First-principles data

| crystal | symmetry | case | functional | remark | net moment [μB per atom] | experiment |
|---|---|---|---|---|---|---|
| Fe₄IrIn₅ | P4/mmm | - | PBEsol+SOC | - | 0.79 | - |
| SrCu3Ge4O12 | Im-3 | - | B3PW91 | - | 0.15 | - |
| C₁₄H₁₀Br₄FeS₉ | P1̄ | external pressure of 2 GPa | rVV10 | - | 0.13 | - |
| MnPtSn | F-43m | on the lattice of UPtSn | DFT-LDA | - | 1.34 | unstrained MnPtSn (C1b, F-43m): saturation moment per atom = 1.14 μB |
| V5Ge3 | P63/mcm | +1.5% biaxial strain in the (0001) plane | r²SCAN | doubtful | 0.32 | - |
| MnNiAl₂ | P4/mmm | - | r²SCAN | - | 0.70 | Ni0.5Mn0.5Al (alloy, Pm-3m): saturation moment per atom = 0.385 μB (4 K, vibrating sample magnetometry) |
| MnIr₅Al₄ | P4/mmm | - | OFR2 | - | 0.44 | - |
| LiMnIrO₆ | P3̄1c | - | r²SCAN | doubtful | 0.11 | - |
| LiFeBr₂I₂ | C2 | -0.75% isotropic strain within the (001) plane | r²SCAN | - | 0.00 | - |
| D03 Mn₃Si | - | under uniaxial strain of +1% in the [111] direction | v2-sregTM | - | 0.75 | - |
| TaRuCoCu | Pmmm | - | GGA-PBEsol | - | 0.15 | - |
| Fe3CoNi12 | P4/mmm | - | GGA-PBEsol | - | 1.10 | - |
| CeGa | Pm3̄m | - | PBEsol+D3(BJ) | - | 0.33 | - |
| FeB₂ | P6/mmm | in the unit cell of AlB₂ | r²SCAN | - | 1.12 | - |
| CuFeO₂ | C2/m | +1.2% isotropic strain within the (001) plane | GGA-PBEsol | - | 0.00 | unstrained CuFeO2 (delafossite, rhombohedral, R-3m): saturation moment per atom = 1.25 μB (powder, in a saturating field, 8 K, pulsed-field magnetization) |
| C₁₂H₁₆Cl₂CuN₄O₂ | P1̄ | - | HSE06+D3(BJ) | - | 0.03 | - |
| NaUO₃ | Pm3̄m | - | PBEsol+U | - | 0.20 | - |
| RuRhCo₆ | Pmm2 | - | MGGAC | - | 1.48 | - |
| Fe₃Si₂ | R3̄m | -2.25% isotropic strain within the (0001) plane | GGA-PBEsol | - | 0.92 | - |
| Zr₂FeIn₃ | P6₃/mmc | - | r²SCAN | not the ground state | 0.70 | - |
| PuAl₂ | P6/mmm | - | rMS-RPBEl | not the ground state | 1.87 | - |
| PtCo₃ | Imm2 | - | MS-B86bl | - | 1.45 | - |
| Mn2AlGaGe2 | Imma | spins ferromagnetic | GGA-PBEsol | - | 0.55 | - |
| VAlO₃ | P6₃/mmc | - | r²SCAN | - | 0.40 | - |